First-principles data

According to HSE06, Mo1 O4 Zn1 in P2/c ([001] axis strained uniaxially by +1.5%) (remark: without LO-TO splitting) has a highest Γ-point phonon frequency of 916 cm⁻¹. In experiments on unstrained Mo1 O4 Zn1 (P2/c), the highest zone-centre phonon is 878 cm⁻¹ (powder, FT-Raman).
At the HSE06 level, Ag1 Al2 La1 Pt2 in Cccm (remark: without LO-TO splitting) shows a highest Γ-point phonon frequency of 373 cm⁻¹.
At the PBEsol level, Pt1 Si1 Zr1 in F-43m (remark: without LO-TO splitting) shows a highest Γ-point phonon frequency of 265 cm⁻¹.
According to SevenNet-l3i5 (machine-learned potential), Mg4 Ni1 Sc4 Zn1 in Cmmm (remark: doubtful: it relaxed to a cell whose proportions differ from the given one's by over 8%; without LO-TO splitting) has a highest Γ-point phonon frequency of 246 cm⁻¹.